Computed values

| formula | space group | functional | remark | result | observed |
|---|---|---|---|---|---|
| orthorhombic SiB3(100) covered by cubic Xe(100), coincidence cell 2 | - | r²SCAN+rVV10 with HSE06 band edges | - | valence band lineup (Xe measured from SiB3) -2.70 eV; conduction band lineup (Xe measured from SiB3) 2.08 eV | - |
| tetragonal Ta2Si(211)/cubic LaTe(100) interface | - | r²SCAN+rVV10 | - | work of separation per unit area 1.81 J/m²; shortest nearest-neighbor distance across the interface 2.82 angstrom; contact potential difference (CPD) 1.71 eV | - |
| Cm ScAl3N4(010) [wurtzite (11-20)] on R-3m Al4C3(0001) | - | r²SCAN+rVV10 | - | work of separation per unit area 1.49 J/m²; shortest nearest-neighbor distance across the interface 1.90 angstrom; interfacial dipole 0.108 eV | - |
| cubic Xe(110)/tetragonal LaCuOSe(100) interface | - | r²SCAN+rVV10 | - | work of separation per unit area 0.188 J/m²; shortest nearest-neighbor distance across the interface 3.53 angstrom; interfacial dipole -0.234 eV | - |
| Mg3ZnTe4 | P-43m | G0W0 with spin-orbit coupling | - | calculated bandgap energy 3.2 eV | - |
| rhombohedral Ba2BiSbO6(0001)/hexagonal MoTe2(0001) interface | - | r²SCAN+rVV10 | - | work of separation per unit area 0.286 J/m²; shortest nearest-neighbor distance across the interface 3.49 angstrom; interfacial dipole -0.334 eV | - |
| monoclinic Ba3Sn2P4 | P2_1/c | an estimate of the branch point (r²SCAN+rVV10) | - | E_BP − E_VBM 0.47 eV | - |
| I41/amd Sn(100) on Cm ScAl3N4(010) [wurtzite (11-20)] | - | r²SCAN+rVV10 | - | shortest nearest-neighbor distance across the interface 2.25 angstrom; interfacial dipole 1.09 eV | - |
| B-type Sc2O3 | C2/m | r2SCAN | - | crystal density 4.14 g cm⁻³; energy relative to the most stable decomposition products 66 meV per atom; cohesive energy per atom 7.11 eV/atom | density = 4.163 g/cm³ (monoclinic); Sc2O3 (Ia-3): cohesive energy = 7.03 eV per atom (with the zero-point motion left in, extrapolated to 0 K, from enthalpies of formation and atomisation) |
| Sr0.5Ca0.5TiO3/CaTiO3 heterojunction, strained to AgNbO3 (001) | - | a dielectric-dependent hybrid + spin-orbit coupling | - | valence band lineup (Sr0.5Ca0.5TiO3 measured from CaTiO3) 0.136 eV; calculated band gap of Sr0.5Ca0.5TiO3 3.63 eV; calculated band gap of CaTiO3 3.79 eV | - |
| orthorhombic ZrSi2(021)/cubic ZnSe(110) interface | - | r²SCAN+rVV10 | - | shortest nearest-neighbor distance across the interface 2.35 angstrom; interfacial dipole 0.484 eV | - |
| orthorhombic Sr3Sn2O7(100) covered by cubic ZnSe(100) | - | r²SCAN+rVV10 with HSE06 band edges | - | valence band lineup (ZnSe measured from Sr3Sn2O7) 1.84 eV; conduction band lineup (ZnSe measured from Sr3Sn2O7) 0.0516 eV | - |
| rhombohedral K2Cd3F8 | R-3m | DD-RSH-CAM with spin-orbit coupling | - | calculated bandgap energy 10.2 eV | - |
| cubic MgO(100) covered by cubic PtP2(100) | - | r²SCAN+rVV10 with HSE06 band edges | - | valence band lineup (PtP2 measured from MgO) 0.636 eV; conduction band lineup (PtP2 measured from MgO) -4.30 eV | - |
| cubic InSb(110)/orthorhombic YScO3(001) interface | - | r²SCAN+rVV10 | - | work of separation per unit area 0.791 J/m²; shortest nearest-neighbor distance across the interface 2.12 angstrom; interfacial dipole 0.817 eV | - |
| tetragonal Mo3B2(201)/tetragonal HfO2(100) interface | - | r²SCAN+rVV10 | this method failed a lab check: work of separation | work of separation per unit area 2.00 J/m² | - |
| Al0.9Sn0.1O1.13N0.28 gate dielectric on GaN | - | r²SCAN with hybrid band edges | a learned potential made the glass | ΔE_v (barrier for holes from GaN into Al0.9Sn0.1O1.13N0.28) 0.535 eV | - |
| hexagonal LiO(0001) covered by trigonal MgCl2(0001) | - | r²SCAN+rVV10 with HSE06 band edges | - | valence band lineup (MgCl2 measured from LiO) -4.90 eV; conduction band lineup (MgCl2 measured from LiO) -2.26 eV | - |
| F-43m BN(110) on Fm-3m RbH(110), fit 4 | - | r²SCAN+rVV10 | - | work of separation per unit area 1.17 J/m²; shortest nearest-neighbor distance across the interface 1.25 angstrom; interfacial dipole 4.53 eV | - |
| tetragonal RuO2(100)/hexagonal Ta2AlC(0001) interface, coincidence cell 2 | - | r²SCAN+rVV10 | - | work of separation per unit area 5.30 J/m²; shortest nearest-neighbor distance across the interface 1.93 angstrom; contact potential difference (CPD) 0.638 eV | - |
| hexagonal Mg(0001)/rhombohedral La4Ti3O12(0001) stack | - | r²SCAN+rVV10 with HSE06 band edges | this method failed a lab check: a barrier's change between two metals on one substrate | n-type barrier height 0.329 eV; p-type barrier height 4.17 eV | - |
| WSi2/Si(001) metal-semiconductor junction | - | r2SCAN | - | interfacial energy σ 1.71 J/m² | - |
| orthorhombic Rh2S3(100) covered by cubic MgO(100) | - | r²SCAN+rVV10 with HSE06 band edges | - | valence band lineup (MgO measured from Rh2S3) -1.87 eV; conduction band lineup (MgO measured from Rh2S3) 3.68 eV | - |
| tetragonal Ag2BaGeS4(100) covered by rhombohedral NaLuS2(0001) | - | r²SCAN+rVV10 with HSE06 band edges | - | valence band lineup (NaLuS2 measured from Ag2BaGeS4) 0.448 eV; conduction band lineup (NaLuS2 measured from Ag2BaGeS4) 2.07 eV | - |